compound, space group, system, method, atomic volume [Å³/atom], experimental value
Cd3SnSe4, I4/mmm, -, PET-MAD-S 1.6 (machine-learned potential), 23.9, -
PtSn2TiSe8, Cm, -, r²SCAN+rVV10, 24.1, -
InCuHf, P-62m, (0001) plane strained biaxially by +1.5%, r²SCAN, 18.2, -
Y3PdNiCuSi3, P-6, -1.2% biaxial strain in the (0001) plane, HSE06, 17.4, -
C30H16N9, P-1, at 1 GPa, BEEF-vdW, 11.5, "C30H16N9 (P-1) at ambient pressure: volume = 11.43 Å³/atom (100 K, diffraction)"
Al7P2AsSb4, R3m, -, PET-OMAD-S (machine-learned potential), 25.5, -
Ni2SiO4 spinel, -, P = 5 GPa, r²SCAN, 9.1, "Ni2SiO4 (Fd-3m) at ambient pressure: volume = 9.30 Å³/atom (293 K, diffraction)"
Ta2GaGe, P63/mmc, -, r²SCAN, 18.0, -
Hf, Pm-3n, -, PBEsol, 21.4, Hf (P63/mmc): volume = 22.38 Å³/atom (diffraction)
GdPd2Si2, I4/mmm, -, r²SCAN, 17.2, -
delafossite CuScO2, R-3m, -, r²SCAN, 12.8, volume = 12.75 Å³/atom (diffraction)
FeRu2Ti3, P4/mmm, P = 3 GPa, PBEsol, 13.4, -
Rb3SbF6, R3, -, HSE06, 21.4, -
Sn3Pd2Ni6Sb, Pmm2, uniaxial strain ∥ [001]: +0.5%, r²SCAN, 16.1, -
Ni4HfMg, F-43m, -, r²SCAN, 12.9, -
Ag3SO4F, P-43m, -3.6% biaxial strain in the (001) plane, r²SCAN, 13.6, -
elpasolite Cs2NaYBr6, Fm-3m, +1.6% biaxial strain in the (001) plane, LDA, 33.8, unstrained Cs2NaYBr6 (Fm-3m): volume = 36.12 Å³/atom (diffraction)
cubic double perovskite ReCrSr2O6, -, -, PET-OMat-S (machine-learned potential), 12.4, -
C10H10O2S2, C2/c, (010) plane strained biaxially by -1.5%, PET-OMAD-S+D3(BJ) (machine-learned potential), 9.6, "unstrained C10H10O2S2 (C2/c): volume = 10.54 Å³/atom (153 K, diffraction)"
HgCu5, P-62m, -, PBEsol, 12.8, -
AuLi2Sb, F-43m, uniaxial strain ∥ [110]: +0.75%, PBEsol, 17.3, unstrained AuLi2Sb (F-43m): volume = 16.71 Å³/atom (diffraction)
CoLiNa2H6, P-3m1, -, HSE06, 10.5, -
Sc2C, P-3m1, -, r²SCAN, 18.1, -
Ni3CdAl2, P4/mmm, -, SG4, 12.7, -